First-principles data

[r2SCAN meta-GGA] MgZrTeO6 (space group P321): net spin moment = 0.00 Bohr magnetons per atom
[HSE (32% exact exchange)] +0.9%-strained Al48N48 containing Se as an impurity: E − E(unstrained binaries) = -2 meV per cation
[the Bethe-Salpeter equation (on r2SCAN's bands, from HSE06's gap)] Cs2HfCl6 (space group Fm-3m), gap: HSE06: first bright exciton energy (based on the HSE06 gap) = 3.97 eV
[r2SCAN meta-GGA] BaTa2O6 (space group P-31m): stabilization energy due to electron self-trapping = 1.00 eV, energy of the self-trapped electron level below the conduction band edge = 2.48 eV, Ta-site electron polaron level below the conduction band edge = 2.48 eV
[DFT (PBE)] C11b TaNi2: V/N = 13.3 Å³ per atom [observed: volume 13.23 Å³/atom (diffraction)]
[our DFT code (r2SCAN)] GeSi alloy (Si fraction: 10%, dopant: Ga, doping level: 10^19.5/cm³, growth temperature: 600 °C) (remark: an upper limit): log₁₀ of the concentration of compensating charges in cm⁻³ = 12
[r2SCAN+rVV10] BiTeI (space group P3m1): area-normalized exfoliation energy = 15.2 meV/Å²
[r2SCAN+rVV10] Ag3VTe4 (space group P-43m): V/N = 31.5 Å³ per atom
[r2SCAN+rVV10] TlSn2Br5 (space group I4/mcm): computed E_g^dir = 2.71 eV
[VASP (PBEsol with hybrid band edges)] InSe with Cd impurities at 10^18.1 cm⁻³, grown at 650 °C under conditions corresponding to 1 on a scale from anion-poor (0) to anion-rich (1): log10 of the hole concentration in cm⁻³ = 16.01
[r2SCAN+rVV10] Rh(AsF6)F2 (space group P-1): net spin moment = 0.00 Bohr magnetons per atom
[r2SCAN meta-GGA] W9NiC8 (0001) (space group P-6m2), no spin: surface energy = 2.60 J m⁻²
[r2SCAN+rVV10] SnP2O6 (space group C2): mass density = 3.74 g cm⁻³, energy above the lowest-energy combination of other phases = 21 meV/atom, E_coh per atom = 5.23 eV per atom [observed: SnP2O6 (amorphous): density 3.38 g/cm³ (296 K)]
[r2SCAN+rVV10] GeSe (space group R-3m): heat of formation = -0.24 eV per atom [observed: GeSe (Pnma): formation enthalpy -50.3 kJ/mol, or -0.26066 eV/atom (298.15 K)]
[r2SCAN meta-GGA] AlO(OH) (space group Cmc21): heat of formation = -2.49 eV per atom [observed: formation enthalpy -995.3 kJ/mol, or -2.579 eV/atom (powder, high-temperature oxide-melt calorimetry)]
[PET-MAD (on structures that it relaxed, not DFT)] LiMgFe4P4 (0001) (space group P-3m1): dissociative adsorption barrier of gas-phase N2 (MLIP, on MLIP-relaxed structures) = 2.65 eV, N2 dissociation barrier from the adsorbed state, with energies and relaxed structures from a machine-learned interatomic potential = 2.82 eV
[r2SCAN meta-GGA] Na2S2O3 (space group Cmc21): heat of formation = -1.52 eV per atom [observed: Na2S2O3 (monoclinic, P21/c): formation enthalpy -1117 kJ/mol (298 K)]
[r2SCAN meta-GGA] BaIr2Ge2 (space group I4/mmm): computed bandgap = 0.00 eV
[r2SCAN meta-GGA] Sr2Sb2O7 weberite: V/N = 13.6 Å³ per atom
[DFT (PBE)] AcSi2 (space group P6/mmm): mass density = 6.62 g cm⁻³, energy above the lowest-energy combination of other phases = 29 meV/atom, E_coh per atom = 4.80 eV per atom, electronic DOS g(E_F) = 0.72 per eV per atom
[r2SCAN+rVV10] Pb2SCl2 (space group P-3m1): net spin moment = 0.00 Bohr magnetons per atom
[our DFT code (PBEsol)] configuration 530232 of the q = +2 defect formed in α-Al2O3 by adding 1 hafnium, 2 oxygen and 1 hydrogen atoms and removing 1 aluminum: relative energy (starting structure = 0) = -1.18 eV
[the study of a defect in HSE06 (on r2SCAN's structures)] gamma-MgH2, scandium on the magnesium site (Sc_Mg): acceptor transition level of the defect above the valence band maximum (HSE06) = 4.62 eV, HSE06 depth of the defect's deepest level from the nearer band edge = 1.40 eV, depth of the donor level below the conduction band minimum calculated with HSE06 = 1.40 eV
[r2SCAN meta-GGA] Ti2Nb3Ge3 (space group P3) (remark: the magnetic order is undecided): net spin moment = 0.00 Bohr magnetons per atom